Simulation summary

antifluorite disodium oxide, (111) surface, 16.0 Å thick film by PBE → IP 2.76 eV
orthorhombic Ba5P4 (Pnma), (100) surface, 8.3 Å thick film by HSE06 → IP 2.36 eV
MgZnO2, (110)-cut slab, thickness ≈ 8 Å, indexed as {100} in the underlying cubic cell by WC → IP 4.57 eV
BaS2 (C2/c), (010) surface, 9.6 Å film by rVV10 → IP 4.53 eV
monoclinic BiSbTe3 (P2/m), atomically thin sheet, 2L by PBE+D3(BJ) → IP 4.80 eV
wurtzite InN (P63mc), (11-20) surface, 10.7 Å film by PBEsol → IP 5.39 eV
trigonal Cd2ZnS2Se (P3m1), (11-20) surface, 8.3 Å thick film by PBE0@PBE → IP 6.92 eV
titania, (001)-cut slab, approximately 9 Å thick, with S on the outermost O sites by PBE → IP 7.17 eV
orthorhombic Si3Ge2Sn (Imm2), (100) surface, H-passivated thin film, t = 6.1 Å by PBE → IP 4.62 eV
orthorhombic GeSiO4 (C2221), (110) surface, 10.2 Å thick film by HSE06@PBE → IP 9.73 eV
rhombohedral aluminium carbide (R-3m), (11-20) surface, 5.0 Å thick film by PBE+D3(BJ) → IP 4.64 eV
BaSrO4 (Pmn21), (100) surface, 10.1 Å film by HSE06@PBE → IP 4.71 eV
monoclinic aluminium tantalate (C2/m), (001) surface, 12.3 Å thick film by HSE06@PBE → IP 8.12 eV
tetragonal VNbO4 (I-4m2), (100) surface, 3.9 Å thick film by r2SCAN → IP 5.19 eV
theta-aluminum oxide (C2/m), (001) surface, 10.9 Å thick film by PBE+D3(BJ) → IP 6.78 eV
monoclinic SnGeO4 (P21/c), (010) surface, 7.0 Å thick film by PBE → IP 8.03 eV
monoclinic WMoS3Se (Pm), atomically thin sheet, 3L by HSEsol (remark: doubtful) → IP 6.06 eV
hexagonal tungsten disulphide (P63/mmc), atomically thin sheet, 2L by PBE+D3(BJ) → IP 5.27 eV [experiment: WS2 (R3m): ionisation energy 5.74 eV (film, 1 layer)]
orthorhombic antimony triselenide (Pnma), atomically thin sheet, number of layers: 1 by LDA → IP 5.42 eV [experiment: Sb2Se3 (orthorhombic, Pbnm setting, Pnma): ionisation energy 5.13 eV ((100) face, XPS valence band edge and secondary electron cut-off)]
Bi6SeS2Te6, atomically thin sheet by PBEsol → IP 5.43 eV
trigonal GeSi4C (P3m1), (11-20) surface, 3.6 Å thick film by PBE → IP 4.95 eV
Pt4SeS7 (P3m1), sheet, 1 layer by PBE (remark: doubtful) → IP 6.32 eV
GeSi3 (C2/m), (001) surface, 20.0 Å film, hydrogen-capped by vdW-DF-cx → IP 4.66 eV
Si3C2Ge (Imm2), (100) surface, 9.6 Å film by LDA → IP 5.50 eV
zinc-blende SnGe, (110) surface, H-passivated thin film, t = 11.0 Å by AM05 → IP 4.33 eV
Mo3WS4Te4, atomically thin sheet by r2SCAN (remark: doubtful) → IP 5.96 eV
trigonal InGaNAs (P3m1), (11-20) surface, 3.8 Å thick film by revPBE → IP 5.25 eV
rock-salt BaSe (Fm-3m), (001) surface, 9.9 Å film by WC → IP 4.29 eV [experiment: BaSe (cubic, Fm-3m): ionisation energy 4.7 eV (298 K, photoelectric threshold)]
monoclinic silver(I) carbonate, (001) surface, 9.8 Å thick film by HSE06@PBE → IP 7.29 eV
trigonal InGaSe2 (P3m1), atomically thin sheet, number of layers: 1 by PBE+D3(BJ) (remark: doubtful) → IP 5.84 eV
rhombohedral Al2AsSb (R3m), (11-20) surface, 6.3 Å thick film by r2SCAN → IP 5.33 eV
monoclinic Bi3SbSeTe5 (Cm), atomically thin sheet, number of layers: 1 by r²SCAN+rVV10 (remark: doubtful) → IP 5.62 eV